Simulation summary

## MgTiTa [P4/nmm]
HSE06 hybrid DFT results
density of states within about 0.2 eV of the Fermi level: 0.628 states/eV per atom

## Zr3PtS4Se2Te2 [P1, No. 1]
PET-OMat-S+D3(BJ) (machine-learned potential) results
formation energy: -1.10 eV/atom

## In2Al3P4Sb [R3m], +2% biaxial strain in the (11-20) plane
HSE06 hybrid DFT results
lattice constant a: 4.135 Å
lattice constant c: 51.22 Å
density: 3.713 g/cm³
mean distance to the nearest neighbour: 2.474 Å
shortest distance from Al to its first shell of neighbours: 2.391 Å
longest distance from Al to its first shell of neighbours: 2.697 Å

## YCo2NiB [P4/mmm, No. 123]
HISS results
remark: doubtful: a missing or small moment may come from starting with too little spin, or none
density of states within about 0.2 eV of the Fermi level: 0.117 states/eV per atom
shear modulus (Hill average): 86.09 GPa
Young's modulus (Hill average): 224.4 GPa
elastic constant C11: 360.8 GPa
elastic constant C12: 129.4 GPa
elastic constant C13: 88.16 GPa

## HfNb4 [R-3m, No. 166]
DFT-LDA results
volume: 17.9 Å³/atom

## Hf4PbGeAs6 [I-42m]
DFT (PBEsol) results
lattice constant a: 5.337 Å
lattice constant c: 16.22 Å
density: 10.37 g/cm³
mean distance to the nearest neighbour: 2.738 Å

## Co4Al3Ge [P4/mmm, No. 123]
PET-OMat-S (machine-learned potential) results
lowest optical phonon at the zone centre (negative if imaginary): 101.4 cm⁻¹

## A15 Cr3Pt
r2SCAN meta-GGA results
calculated band gap: 0.00 eV

## ordered Sb2S0.5Se0.5Te2 [Cm, No. 8]
DFT-LDA results
remark: doubtful: it includes the strain energy of another functional's geometry
formation energy: -0.14 eV/atom

## Ba3SrGe2Te8 [Pm]
r2SCAN meta-GGA results
lowest optical phonon at the zone centre (negative if imaginary): -33.90 cm⁻¹

## Rb2Zn2AsSb [P-6m2]
PET-OMat-S (machine-learned potential) results
bulk modulus: 25 GPa

## LuInGa [P-6m2, No. 187]
PET-MAD-S 1.6 (machine-learned potential) results
remark: without LO-TO splitting
highest zone-center phonon frequency: 191 cm-1

## LaCdGa2Al [I-4m2, No. 119]
DFT (PBEsol) results
formation energy: -0.48 eV/atom

## ordered In0.5Ga0.5As0.75Sb0.25 [Amm2, No. 38]
HSE03 results
volume: 27.3 Å³/atom

## BeAg2PbSe4 [I-4, No. 82]
DFT (PBEsol) results
formation energy: -0.25 eV/atom

## WGe5C6 [C222, No. 21], at 12 GPa
GFN1-xTB (tight binding) results
remark: without LO-TO splitting
highest zone-center phonon frequency: 756 cm-1

## AgMnInS3 [P1]
GW (G0W0 from r²SCAN) results
calculated band gap: 1.55 eV

## LiInSnTe3Se [P1]
WC results
volume: 32.0 Å³/atom

## ScRhNi2 [P4/mmm]
r²SCAN+rVV10 results
formation energy: -0.48 eV/atom

## Ba3OSe2 [P-3m1], on the lattice of Ba3OS2
HSE06 hybrid DFT results
calculated smallest direct gap: 2.856 eV

## LuRu2B2 [I4/mmm, No. 139]
DFT (PBEsol) results
density: 9.777 g/cm³
mean distance to the nearest neighbour: 2.280 Å
lattice constant a: 3.882 Å
lattice constant c: 8.989 Å
mean distance from the Lu site to its 18 nearest neighbours: 3.035 Å

## WCo [P4/mmm, No. 123]
r2SCAN meta-GGA results
resistivity from phonons at 300 K (in the basal plane): 6.755 μΩ cm
resistivity from phonons at 300 K (along c): 7.493 μΩ cm
electron-phonon coupling constant λ: 0.264
electrons' mean free path at 300 K: 12.59 nm

## LaCoNiAs2 [I-4m2, No. 119], -3% uniaxial strain along [001]
optB86b-vdW results
volume: 17.0 Å³/atom

## MgZr3N [Pm-3m]
HSE06 hybrid DFT results
bulk modulus: 138 GPa

## γ-TeO2, -3.6% uniaxial strain along [100]
r2SCAN meta-GGA results
volume: 15.4 Å³/atom
measured: unstrained TeO2 (P212121): volume = 15.23 Å³/atom (diffraction)

## Ta4CuGa [I422, No. 97]
DFT (PBEsol) results
lowest optical phonon at the zone centre (negative if imaginary): 80.87 cm⁻¹
resistivity from phonons at 300 K (in the basal plane): 70.64 μΩ cm
resistivity from phonons at 300 K (along c): 40.47 μΩ cm
electron-phonon coupling constant λ: 0.450
electrons' mean free path at 300 K: 3.284 nm

## InN, -1.6% uniaxial strain along [11-20]
vdW-DF2 results
remark: without LO-TO splitting
highest zone-center phonon frequency: 508 cm-1
measured: InN (F-43m): highest zone-centre phonon = 457 cm⁻¹ (film, Raman scattering)

## Ge2HfO4 [P42/mbc, No. 135]
MACE-MPA-0 (machine-learned potential) results
lowest optical phonon at the zone centre (negative if imaginary): 26.09 cm⁻¹

## Ag2CdI4 [I-42m, No. 121], -2.4% biaxial strain in the (100) plane
HISS results
calculated band gap: 3.35 eV

## Mg3Sr [Fm-3m, No. 225]
DFT (PBEsol) results
remark: doubtful: the k-mesh, or the interpolation on it, may be too coarse
density of states within about 0.2 eV of the Fermi level: 0.681 states/eV per atom
mean Fermi velocity: 5.188 10⁵ m/s

## Cu2ZnCl4 [I-42m, No. 121]
DFT (PBEsol) results
static dielectric constant: 6.2

## Cu2HgSnTeSe3 [Cm]
DFT (PBEsol) results
volume: 25.4 Å³/atom